{"formula": "Y2Mo2O7", "sg": "Fd-3m, cubic", "case": "pressurized to 5 GPa", "xc": "r²SCAN", "unit cell dimension a [Å]": 10.19, "ρ_calc [g/cm3]": 6.041, "average nearest-neighbor distance ⟨d_NN⟩ [Å]": 2.066, "shortest O–neighbor distance in the first coordination shell [Å]": 2.013, "longest O bond length in the first coordination shell [Å]": 2.207, "dilatation ΔV/V [%]": -2.349, "experimental value": "Y2Mo2O7 (pyrochlore, Fd-3m) at ambient pressure: a = 10.2 Å (polycrystal, approximate)"}
{"formula": "K6TiV2F18", "sg": "P-3m1, trigonal", "xc": "PBE+U", "unit cell dimension a [Å]": 10.77, "cell parameter along the c axis [Å]": 4.903}
{"formula": "BaCaZn2Sn2", "sg": "Imm2", "case": "at 1 GPa", "xc": "r²SCAN", "unit cell dimension a [Å]": 4.605, "lattice parameter b [Å]": 18.37, "cell parameter along the c axis [Å]": 7.956, "ρ_calc [g/cm3]": 5.384, "average nearest-neighbor distance ⟨d_NN⟩ [Å]": 2.911, "shortest Ba–neighbor distance in the first coordination shell [Å]": 3.501}
{"formula": "LiC12", "case": "sheet", "xc": "r²SCAN", "unit cell dimension a [Å]": 4.283, "average nearest-neighbor distance ⟨d_NN⟩ [Å]": 1.498, "thickness between the outermost atoms [Å]": 3.740}
{"formula": "tetragonal silver indium diselenide", "xc": "HSE", "unit cell dimension a [Å]": 6.166, "cell parameter along the c axis [Å]": 11.90, "ρ_calc [g/cm3]": 5.590, "average nearest-neighbor distance ⟨d_NN⟩ [Å]": 2.622, "shortest Ag–neighbor distance in the first coordination shell [Å]": 2.674, "longest Ag bond length in the first coordination shell [Å]": 2.674, "experimental value": "a = 6.102, c = 11.69 Å (chalcopyrite, 298 K), density 5.81 g/cm³ (chalcopyrite, X-ray)"}
{"formula": "ZrMn4In", "sg": "F-43m, cubic", "case": "++−− spin pattern", "xc": "GGA-PBEsol", "unit cell dimension a [Å]": 6.904, "ρ_calc [g/cm3]": 8.596, "average nearest-neighbor distance ⟨d_NN⟩ [Å]": 2.553}
{"formula": "SrMgSi", "sg": "Pnma, orthorhombic", "xc": "HSE", "unit cell dimension a [Å]": 7.803, "lattice parameter b [Å]": 4.587, "cell parameter along the c axis [Å]": 8.466, "ρ_calc [g/cm3]": 3.069, "average nearest-neighbor distance ⟨d_NN⟩ [Å]": 2.937, "shortest Mg–neighbor distance in the first coordination shell [Å]": 2.784}
{"formula": "Ga2In2B2AsSb5", "sg": "Pmm2, orthorhombic", "case": "pressurized to 3 GPa", "xc": "r²SCAN", "unit cell dimension a [Å]": 4.066, "lattice parameter b [Å]": 12.25, "cell parameter along the c axis [Å]": 5.942, "ρ_calc [g/cm3]": 6.026, "average nearest-neighbor distance ⟨d_NN⟩ [Å]": 2.392, "shortest Ga–neighbor distance in the first coordination shell [Å]": 2.402}
{"formula": "Sc2TiO5", "sg": "Cmcm", "case": "+1.6% biaxial strain in the (001) plane", "xc": "r²SCAN", "unit cell dimension a [Å]": 3.947, "lattice parameter b [Å]": 10.45, "cell parameter along the c axis [Å]": 9.978, "ρ_calc [g/cm3]": 3.516, "average nearest-neighbor distance ⟨d_NN⟩ [Å]": 1.996, "shortest Sc–neighbor distance in the first coordination shell [Å]": 2.073}
{"formula": "Mn3B4", "sg": "Immm, orthorhombic", "xc": "r²SCAN", "unit cell dimension a [Å]": 2.944, "lattice parameter b [Å]": 3.008, "cell parameter along the c axis [Å]": 12.88, "ρ_calc [g/cm3]": 6.057, "average nearest-neighbor distance ⟨d_NN⟩ [Å]": 1.936, "shortest Mn–neighbor distance in the first coordination shell [Å]": 2.164, "experimental value": "a = 2.96, b = 3.032, c = 12.86 Å (diffraction, on the paper's own axes), density 6.12 g/cm³"}
{"formula": "La4RhAg3", "sg": "Pmm2, orthorhombic", "xc": "r²SCAN", "unit cell dimension a [Å]": 4.076, "lattice parameter b [Å]": 4.895, "cell parameter along the c axis [Å]": 11.06, "ρ_calc [g/cm3]": 7.387, "average nearest-neighbor distance ⟨d_NN⟩ [Å]": 2.957, "longest La bond length in the first coordination shell [Å]": 3.444}
{"formula": "GaAl4PSb4", "sg": "R3m, rhombohedral", "xc": "r²SCAN", "unit cell dimension a [Å]": 4.266, "cell parameter along the c axis [Å]": 52.32, "ρ_calc [g/cm3]": 4.202, "average nearest-neighbor distance ⟨d_NN⟩ [Å]": 2.575}
{"formula": "CrPd6Au2", "sg": "C2/m, monoclinic", "xc": "GGA-PBEsol", "remark": "not the ground state", "unit cell dimension a [Å]": 8.714, "lattice parameter b [Å]": 3.931, "cell parameter along the c axis [Å]": 8.251, "ρ_calc [g/cm3]": 13.40, "average nearest-neighbor distance ⟨d_NN⟩ [Å]": 2.721, "β (conventional cell) [degrees]": 108.0}
{"formula": "Mg2MnSe3", "sg": "Imm2, orthorhombic", "case": "pressurized to 4 GPa", "xc": "GGA-PBEsol", "unit cell dimension a [Å]": 4.096, "lattice parameter b [Å]": 12.19, "cell parameter along the c axis [Å]": 5.723, "ρ_calc [g/cm3]": 3.957, "average nearest-neighbor distance ⟨d_NN⟩ [Å]": 2.470, "shortest Mn–neighbor distance in the first coordination shell [Å]": 2.445}
{"formula": "SrLa2SnO6", "sg": "R3, rhombohedral", "case": "-1% (0001) biaxial strain", "xc": "HSE", "unit cell dimension a [Å]": 5.927, "cell parameter along the c axis [Å]": 15.45, "ρ_calc [g/cm3]": 6.149, "average nearest-neighbor distance ⟨d_NN⟩ [Å]": 2.172, "shortest La–neighbor distance in the first coordination shell [Å]": 2.323, "longest La bond length in the first coordination shell [Å]": 2.579}
{"formula": "AmCl2", "sg": "P2_1/c, monoclinic", "xc": "GGA-PBEsol", "remark": "doubtful", "unit cell dimension a [Å]": 6.619, "cell parameter along the c axis [Å]": 6.803}